First-principles data

Q: What does DFT (PBEsol) give for GaHgRbF6 in P312?
A: The calculated largest gap near EF is 3.146 eV and the calculated E_gap (HOMO-LUMO) is 3.146 eV.

Task: estimate the DFT (r2SCAN) result for Au8Pt(001) surface in I4/mmm (slab thickness = 6.1 Å).
Answer: surface energy σ 1.18 J/m²

Task: estimate the DFT (r2SCAN) result for a neutral Zn interstitial in Zn3Al2Te6 in R3 (33-atom cell, from the pure elements).
Answer: ΔEf 1.28 eV

Q: What does MACE-MPA-0 (machine-learned potential) give for MgHf4Zr5 in P4/mmm?
A: The VRH shear modulus G is 30.25 GPa, the aggregate Young's modulus Y (VRH) is 80.42 GPa, the elastic stiffness c11 is 140.5 GPa, the elastic stiffness c12 is 36.63 GPa, the elastic stiffness c13 is 67.97 GPa and the elastic stiffness c33 is 86.75 GPa.

Task: estimate the HSE12s result for ZnSr2O3 in C2/c.
Answer: calculated energy band gap 4.49 eV

Task: estimate the DFT (PBEsol) result for a neutral oxygen monovacancy (V_{O}) in BiRhBaO6 in P312 (supercell of 27 atoms).
Answer: total magnetization of the cell 4 μB and maximum spin magnetic moment on a single atom 0.703 μB

Q: What does HSE12 give for W4VNb5(110) surface in P4/mmm (slab thickness = 9.0 Å)?
A: The work function Φ is 4.76 eV.

Task: estimate the hybrid DFT (HSE06) result for Hf substituting for Zr (14-fold site) in Zr6FeSb2 in P31m (1 in 18).
Answer: substitutional energy 0.03 eV

Q: What does SCAN+rVV10 give for a neutral arsenic monovacancy (V_{As}) (5-fold site) in Cu4Ca2GeAs3 in P-4m2 (30-atom supercell, elemental reference states) (remark: doubtful: it includes the strain energy of another functional's geometry)?
A: The ΔEf is 3.02 eV.

Q: What does DFT (r2SCAN) give for ordered LaAu2ZnAl0.5Ga0.5 in C222?
A: The enthalpy of formation is -0.69 eV atom⁻¹.

Q: What does hybrid DFT (HSE06) give for AgAuGe4P4 in P2/c (remark: doubtful: it includes the strain energy of another functional's geometry)?
A: The enthalpy of formation is 0.22 eV atom⁻¹.

Task: estimate the r²SCAN+SOC result for neutral copper on the iridium site (Cu_{Ir}) (site 2 of 3) in CuIr3La4 in Pmm2 (supercell of 32 atoms).
Answer: electronic DOS in a window of about ±0.4 eV centered on the Fermi energy 0.613 states/eV per atom

Q: What does DFT (r2SCAN) give for tantalum at the niobium position (Ta_{Nb}) (site 1 of 3) in Al2MoNb3C2 in P3m1 (1 of 12 replaced)?
A: The lattice parameter a is 3.089 Å, the c-axis length is 13.76 Å, the mean dopant–neighbour distance over the 3 closest atoms is 2.160 Å and the per-atom volume change ΔV/V0 is -0.125 %.

Task: estimate the DFT (PBEsol) result for the (11-20) surface of CdGaSbSe in R3m (10.8 Å film).
Answer: VBM depth below vacuum 5.03 eV

Task: estimate the MACE-MPA-0 (machine-learned potential) result for Al2Y4O(100) surface in I4/mmm (slab thickness = 6.8 Å).
Answer: surface energy σ 0.94 J/m²

Task: estimate the DFT (PBEsol) result for PdCo5(110) surface in P4/mmm (slab thickness = 5.4 Å).
Answer: work function Φ 4.91 eV

Task: estimate the TASK result for lead at the indium position (Pb_{In}) (site 2 of 3) in AlIn2P3 in C2 (1 of 16 replaced).
Answer: calculated largest gap near EF 1.496 eV and calculated E_gap (HOMO-LUMO) 0.000 eV

Task: estimate the DFT (r2SCAN) result for silver at the copper position (Ag_{Cu}) in CuIrMo6 in Pm-3 (1 of 4 replaced).
Answer: lattice parameter a 4.946 Å, mean dopant–neighbour distance over the 12 closest atoms 2.831 Å and per-atom volume change ΔV/V0 0.984 %

Q: What does hybrid DFT (HSE06) give for SnFe3(10-10) surface in P63/mmc (slab thickness = 4.6 Å)?
A: The net magnetic moment μ is 2.12 μB per atom.

Task: estimate the HSEsol result for Hg2Ba in Imma.
Answer: electronic DOS in a window of about ±0.4 eV centered on the Fermi energy 0.597 states/eV per atom

Task: estimate the DFT (PBEsol) result for neutral gold on the palladium site (Au_{Pd}) in Au2Pd3Sr in P6/mmm (36-atom supercell, elemental reference states).
Answer: ΔEf -0.24 eV

Task: estimate the DFT (r2SCAN) result for Al substituting for Ga (site 2 of 3) in Y2IrPd3Ga4 in P-4m2 (1 in 12).
Answer: lattice parameter a 4.169 Å, c-axis length 10.44 Å, mean dopant–neighbour distance over the 4 closest atoms 2.504 Å and per-atom volume change ΔV/V0 0.007 %

Task: estimate the rev-vdW-DF2 result for arsenic at the silicon position (As_{Si}) (site 5 of 5) in ordered Ge2.5Si2.5C in P1 (1 of 10 replaced).
Answer: electronic DOS in a window of about ±0.4 eV centered on the Fermi energy 0.191 states/eV per atom

Q: What does HISS+SOC give for Be2ZnTe3 in Cc?
A: The calculated energy band gap is 2.67 eV.

Task: estimate the DFT (r2SCAN) result for a neutral gallium monovacancy (V_{Ga}) in Ga3PdSc2 in P63/mmc (supercell of 36 atoms).
Answer: average outward displacement of the defect's nearest neighbors -0.038 Å and maximum displacement of a host atom from its unrelaxed position 0.226 Å

Q: What does DFT (r2SCAN) give for a neutral Au interstitial in AuInO2 in R-3m (28-atom cell)?
A: The maximum displacement of a host atom from its unrelaxed position is 1.225 Å.

Task: estimate the optB88-vdW result for D019 Ir3Mo.
Answer: electronic DOS in a window of about ±0.4 eV centered on the Fermi energy 0.658 states/eV per atom

Q: What does r²SCAN+D3(BJ)-ATM give for the (101) surface of Zr2N2O in I4/mmm (11.3 Å film)?
A: The surface energy σ is 1.16 J/m².

Task: estimate the DFT (r2SCAN) result for WScO4(010) surface in Cmmm (slab thickness = 3.5 Å).
Answer: electronic DOS in a window of about ±0.2 eV centered on the Fermi energy 0.521 states/eV per atom

Q: What does DFT (PBEsol) give for a neutral oxygen monovacancy (v_{O}) in RbH4VO2F4 in C2/c (supercell of 24 atoms)?
A: The total magnetization of the cell is 4 μB and the maximum spin magnetic moment on a single atom is 1.604 μB.

Q: What does DFT (r2SCAN) give for VTlK2Se4(100) surface in I-42m (slab thickness = 7.8 Å)?
A: The surface energy σ is 0.20 J/m².

Task: estimate the hybrid DFT (HSE06) result for wurtzite GaSb.
Answer: calculated energy band gap 0.70 eV
In experiments on GaSb (P63mc), the band gap is 0.84 eV (nanostructure, monochromated valence EELS onset).